According to r2SCAN, RbKMg2As2 in P4mm, #99 has a mass per unit volume of 3.216 g/cm3, a mean nearest-neighbour distance of 2.980 angstrom, a lattice parameter a of 4.573 angstrom, a cell parameter along the c axis of 7.974 angstrom and a mean distance between the arsenic site and the 4 closest atoms of 2.715 angstrom. According to PET-MAD-S 1.6 (machine-learned potential), Ag3Al5 in Cmm2 has a softest optical mode frequency at q = 0 (negative if unstable) of 68.32 cm-1. According to PET-OMAD-S (machine-learned potential), Hf2Pd3PtAu2 in C222, #21 has a transverse sound velocity v_t of the polycrystalline aggregate of 2.196 km/s and a Debye temperature from elastic wave velocities of 289.2 K. At the HSE06 level, Ga6AsP3Sb2 in P1 shows a calculated band-gap energy of 1.32 eV. According to r2SCAN, GaAl4Sb5 in Cm, #8 has a lattice parameter a of 14.47 angstrom, a unit cell dimension b of 4.366 angstrom, a cell parameter along the c axis of 10.68 angstrom, a mass per unit volume of 4.449 g/cm3, a mean nearest-neighbour distance of 2.668 angstrom and a ∠(a, c) of the conventional cell of 119.5 deg. According to optB86b-vdW, B2PAs in P-4m2, #115 (under biaxial strain of +1.5% in the (100) plane, other dimensions fixed) has a strain-induced change in total energy of 6.819 meV/atom and an avg. in-plane stress (+ = tension) of 5.599 GPa. At the HSE06 level, Cs2SeF2Cl4 in I4/mmm, #139 shows a calculated E_g (direct) of 3.792 eV and a hole effective mass (harmonic mean over directions) of 2.029 m0. According to vdW-DF3-opt1, GaAlBi2 in I-42d has a formation enthalpy of 0.05 eV atom⁻¹. At the PBEsol level, MgCdHgTe3 in P-4m2, #115 shows a CBM effective mass of 0.06 m0. At the r2SCAN level, Sr3Ca3Pt3Ag2Au in C2, #5 ((100) plane strained biaxially by +1.2%) shows a density of states within about 0.4 eV of the Fermi energy of 0.386 states/eV per atom, a strain-induced change in total energy of 2.301 meV/atom and an avg. in-plane stress (+ = tension) of 1.128 GPa. According to r2SCAN, Na2Li2SnO4 in C2/m, #12 (+3% strain along [100], no Poisson relaxation) has a strain-induced change in total energy of 4.185 meV/atom and an axial stress under uniaxial loading (tensile positive) of 3.709 GPa. At the PET-MAD-S 1.6 (machine-learned potential) level, Ba2Cu3S5 in Cmmm, #65 ((001) plane strained biaxially by +1%) shows a softest optical mode frequency at q = 0 (negative if unstable) of 37.54 cm-1. At the r²SCAN+D3(BJ) level, P2Te5 in C2/m, #12 (remark: without LO-TO splitting) shows a highest-frequency Γ mode without LO–TO splitting of 293 cm-1. At the PBEsol level, D019 Fe3Sn ((0001) plane strained biaxially by +1.2%) shows a softest optical mode frequency at q = 0 (negative if unstable) of 103.6 cm-1. According to PBEsol, LaYCuZn in F-43m, #216 (at the lattice parameters of LaYAgZn) has a mean nearest-neighbour distance of 3.163 angstrom and a mean distance between the copper site and the 8 closest atoms of 3.163 angstrom. When CdS (F-43m) is measured, the band gap is 2.42 eV (sphalerite, 298 K). At the HSE06 level, cubic cadmium sulphide in F-43m, #216 shows a calculated E_g (direct) of 1.801 eV. At the PET-OMat-S (machine-learned potential) level, GaBAs2 in R3m, #160 ((10-10) plane strained biaxially by -0.5%) shows an atomic volume of 18.5 Å^3/atom. At the HSE06 level, TaNiSi in F-43m, #216 (5 GPa) shows a softest optical mode frequency at q = 0 (negative if unstable) of 249.2 cm-1. According to PBEsol, ZrPtO4 in I41md, #109 (remark: without LO-TO splitting) has a highest-frequency Γ mode without LO–TO splitting of 751 cm-1. According to PET-OMAD-S+D3(BJ) (machine-learned potential), Al3P2As in I-4m2, #119 ((001) plane strained biaxially by +2%) has a strain-induced change in total energy of 5.442 meV/atom and an avg. in-plane stress (+ = tension) of 2.090 GPa. According to r2SCAN, LiKMoSe4 in I-4, #82 has a formation enthalpy of -0.80 eV atom⁻¹. When unstrained Sb2Te3 (R-3m) is measured, the volume is 31.97 Å³/atom (302 K, diffraction). At the HSE06+D3(BJ) level, rhombohedral antimony(III) telluride in R-3m, #166 (uniaxially strained by -1.6% along [1-100]) shows an atomic volume of 30.1 Å^3/atom. At the PBEsol level, CdMg2Zn2S2Te3 in Cm, #8 (remark: doubtful) shows a hole effective mass (harmonic mean over directions) of 0.305 m0. At the r2SCAN level, MgCdZn2S4 in I-42m (-0.75% uniaxial strain along [110]) shows a static dielectric constant κ of 8.1. At the PET-OMat-S (machine-learned potential) level, Ag2CdGeS2Te2 in Fmm2 shows a B_0 of 44 GPa. At the HSE06 level, YAgTe2 in P-3m1, #164 shows an atomic volume of 28.9 Å^3/atom. According to r2SCAN, YNaSSe in Cmmm, #65 has an orientationally averaged electronic relative permittivity ε_r,∞ of 5.570 and a directionally averaged long-wavelength refractive index of 2.360. According to HISS, Pb4SnS4Se in R-3m, #166 ((0001) plane strained biaxially by +1%) has a calculated band-gap energy of 0.59 eV. At the optPBE-vdW level, ScNbCo4 in F-43m, #216 shows a calculated band-gap energy of 0.00 eV. According to CHGNet 0.3.0 (machine-learned potential), Ta5NbC4 in P4/m, #83 (remark: without LO-TO splitting) has a highest-frequency Γ mode without LO–TO splitting of 562 cm-1. At the LDA level, K2YScTe4 in P2/m (remark: doubtful) shows a CBM effective mass of 0.51 m0. According to LDA, HgSnSe in Cmme, #67 ((001) plane strained biaxially by -1%) (remark: without LO-TO splitting) has a highest-frequency Γ mode without LO–TO splitting of 131 cm-1.